hexagonal-diamond Ge (P63/mmc, #194), (11-20) slab, 10.0 Å layer with hydrogen surface passivation | DFT (PBE) | electron affinity: 3.5 eV
gamma-TaNO, (100) slab, 12.4 Å thick | PW91 | electron affinity: 4.7 eV
SnGe2N4 (P21/m), (010) surface, 6.4 Å film | DFT (PBEsol) | electron affinity: 5.4 eV
InTe (P63/mmc), sheet, 3 layers | PBE+D3(BJ) | electron affinity: 4.2 eV
orthorhombic AgTaS3 (Pnma, #62), (001) slab, 18.4 Å thick | DFT (PBEsol) | electron affinity: 5.3 eV
tetragonal LiSbTe2 (P-421m, #113), (100) slab, 14.6 Å thick | DFT (r2SCAN) | electron affinity: 4.3 eV
hexagonal ordered Si0.5Ge0.5 (P63mc, #186), (10-10) slab, 13.6 Å layer with hydrogen surface passivation | DFT (r2SCAN) | electron affinity: 3.6 eV
Hg2Zn3S5 (R3m), (11-20) surface, 7.8 Å film | DFT-LDA | electron affinity: 4.5 eV
rock-salt SrSe (Fm-3m), (110) surface, 15.4 Å film | DFT (PBEsol) | electron affinity: 2.4 eV; vs measured: SrSe (Fm-3m): electron affinity = 1.77 eV (temperature dependence of conductivity and thermionic emission)
orthorhombic BaAg2SnS4 (I222, #23), (001) slab, 12.5 Å thick | HSE06@PBE | electron affinity: 3.8 eV
argutite (GeO2), (100) slab, 11.2 Å thick | WC | electron affinity: 6.6 eV
trigonal ordered Ga0.5Al0.5N (P3m1, #156), (11-20) slab, 4.7 Å thick | HSE06@PBE | electron affinity: 3.4 eV
In4Te3S, sheet | PBE0@PBE (remark: doubtful) | electron affinity: 3.7 eV
rhombohedral ordered Mg2Si0.5Ge0.5 (R-3m, #166), (11-20) slab, 4.5 Å thick | DFT (PBE) | electron affinity: 3.3 eV
rock-salt NaCl (Fm-3m), (110) surface, 7.9 Å film | DFT (PBEsol) | electron affinity: 1.9 eV; vs measured: NaCl (Fm-3m): electron affinity = 0.8 eV (published photoelectric threshold minus luminescence-excitation gap)
monoclinic Ga6TeSe5 (Cm, #8), 2D slab, 2-layer slab | HSE06@PBE (remark: doubtful) | electron affinity: 3.5 eV